At the DFT (LDA) level, Au2Li7N3 [R-3m, No. 166] shows a cell volume per atom of 11.2 Å3/atom.
At the DFT-PBEsol level, hexagonal rhenium diboride (+2% uniaxial strain parallel to [1-100]) shows a cell volume per atom of 9.2 Å3/atom. Experimentally, unstrained ReB2 (P63/mmc) has a volume of 9.08 Å³/atom (diffraction).
At the DFT-PBEsol level, Fe2Ge2MnPt [P3m1, No. 156] shows a cell volume per atom of 13.1 Å3/atom.
According to DFT-PBE, In5AlN6 [Cm] has a cell volume per atom of 15.0 Å3/atom.